Calculated properties

We ran revPBE on Pb5SSe2Te2 (space group Imm2, No. 44) and found that its volume is 32.7 Å³ per atom.
When GaAlPAs (space group Pmm2, No. 25) ((001)-plane biaxial strain: +0.5%) is calculated with GFN1-xTB (tight binding), the volume is 22.3 Å³ per atom.
When InAlP2 (space group P-4m2) is calculated with DFT-PBEsol, the volume is 22.8 Å³ per atom.
When BaCaW2O8 (space group I-4, No. 82) (under an applied pressure of 15 GPa) is calculated with DFT-PBE, the volume is 13.1 Å³ per atom.
When HfTa3Si4 (space group Pmm2, No. 25) is calculated with PET-OMAD-S (machine-learned potential), the volume is 16.1 Å³ per atom.
We ran MACE-MPA-0 (machine-learned potential) on Cd3SSe2 (space group I-4m2, No. 119) and found that its volume is 28.9 Å³ per atom.
We ran DFT-PBE on Ba2ZrTiO6 (space group Pmm2) (-0.5% biaxial strain in the (010) plane) and found that its volume is 14.2 Å³ per atom.
We ran DFT-PBE on Fe3Ni2In8 (space group I-42m, No. 121) and found that its volume is 19.1 Å³ per atom.
As measured, Ge (Fd-3m) has a volume of 22.63 Å³/atom (diffraction). We ran DFT-PBE on hcp germanium and found that its volume is 19.9 Å³ per atom.
When GaAlSb2 (space group P3m1, No. 156) (ε_[11-20] = -0.75%, uniaxial) is calculated with DFT-PBEsol, the volume is 28.8 Å³ per atom.
We ran DFT-PBEsol on Mn6GaSn (space group P-6m2, No. 187) and found that its volume is 12.4 Å³ per atom.
We ran MACE-MPA-0 (machine-learned potential) on Al2MnNi (space group P4/mmm) (-1.5% biaxial strain in the (100) plane) and found that its volume is 12.4 Å³ per atom.
We ran PBE+D3(BJ) on InGaSeTe (space group P-6m2, No. 187) and found that its volume is 29.4 Å³ per atom.
Experimentally, MgSiO3 (R-3) has a volume of 8.75 Å³/atom (diffraction). When akimotoite (MgSiO3) (space group R-3) is calculated with rigid-ion Morse (force field), the volume is 9.3 Å³ per atom.
When Mg5Pb (space group R32, No. 155) is calculated with LAK, the volume is 23.7 Å³ per atom.
When MgZnO2 (space group P3m1, No. 156) ((0001)-plane biaxial strain: +0.5%) is calculated with PET-OMat-S+D3(BJ) (machine-learned potential), the volume is 12.1 Å³ per atom.